Task: estimate the DFT-PBEsol result for NbWO5 [I4mm].
Answer: electronic density of states near the Fermi level (within about 0.2 eV) 0.270 states/eV per atom

Task: estimate the DFT-r2SCAN result for Cu2CdSnO4 [C2/m] (-1.5% (001) biaxial strain).
Answer: average volume per atom 13.8 A^3/atom

Q: What does DFT-PBEsol give for Ti2TaNbB8 [Pmmm]?
A: The unit-cell parameter a is 3.057 Å, the lattice parameter b is 5.297 Å, the cell length c is 6.460 Å, the ρ_calc is 7.240 g cm⁻³, the nearest-neighbor distance averaged over all atoms is 1.974 Å and the shortest Nb–X distance (X in the first shell) is 2.427 Å.

Q: What does DFT-PBEsol give for CdZn5O6 [P3m1]?
A: The calculated VBM–CBM gap is 0.25 eV.

Task: estimate the DFT-PBEsol result for NaVO2 [C2/m] (+2.4% biaxial strain in the (100) plane, other dimensions held).
Answer: electronic density of states near the Fermi level (within about 0.4 eV) 0.601 states/eV per atom, highest spin magnetic moment among all atomic sites 1.519 μ_B, elastic strain energy 10.51 meV atom⁻¹ and average of the two in-plane principal stresses (tension taken as positive) 6.943 GPa
Experimentally, unstrained NaVO2 (C2/m) has an ordered moment of 0.98 μB (powder, for V).

Task: estimate the PET-OMat-S (machine-learned potential) result for Mg2SnGeO6 [R3].
Answer: average volume per atom 10.7 A^3/atom

Task: estimate the PET-OMAD-S (machine-learned potential) result for tetragonal ZrOS [P4/nmm] (-2% uniaxial strain along [110]).
Answer: elastic strain energy 4.388 meV atom⁻¹ and uniaxial stress (tension positive) -5.414 GPa

Q: What does MACE-MPA-0 (machine-learned potential) give for PdNiGeSi [Pmn21]?
A: The average volume per atom is 14.3 A^3/atom.

Task: estimate the GFN1-xTB (tight binding) result for rock-salt InAs [Fm-3m].
Answer: elastic stiffness coefficient c11 287.0 GPa, elastic stiffness coefficient c12 -5.44 GPa and elastic stiffness coefficient c44 -4.81 GPa

Q: What does SevenNet-l3i5 (machine-learned potential) give for YGe2NbO8 [I-4]?
A: The lowest zone-center optical phonon frequency (negative if imaginary) is 134.1 cm⁻¹.

Q: What does DFT-PBE give for ordered Sn0.5Ge0.5Se [R-3m] ((11-20)-plane biaxial strain: +3%, cell clamped out of plane)?
A: The nearest-neighbor distance averaged over all atoms is 2.937 Å, the shortest Ge–X distance (X in the first shell) is 2.901 Å and the largest Ge–ligand distance in the first coordination shell is 2.948 Å.

Task: estimate the DFT-PBEsol result for ZnSiN2 [P3m1].
Answer: unit-cell parameter a 3.044 Å, cell length c 5.210 Å, ρ_calc 4.825 g cm⁻³, nearest-neighbor distance averaged over all atoms 1.781 Å, shortest N–X distance (X in the first shell) 1.654 Å and largest N–ligand distance in the first coordination shell 2.083 Å